Calculated properties

r2SCAN meta-GGA predicts that a (301)-oriented Th2Se3 surface (Pnma) has a surface energy σ of 0.8 J/m2.
r2SCAN meta-GGA predicts that Sc8Zr24Si (P4/mmm) (no spin) has a density of 5.54 g/cm³, a cohesive energy of 5.21 eV per atom and a Fermi-level density of states of 1.203 per eV per atom.
In experiments on ZnSiO3 (Pbca), the volume is 10.91 Å³/atom (diffraction). r2SCAN meta-GGA gives ZnSiO3 (Pbca) an average volume per atom of 11 Å³/atom.
r2SCAN+rVV10 gives a Zn interstitial in Ca3Pd4Bi8 (Pbam) (remark: with one Pd atom pushed out of its site, with the framework broken) an E_bind (single Zn interstitial) of -0.78 eV.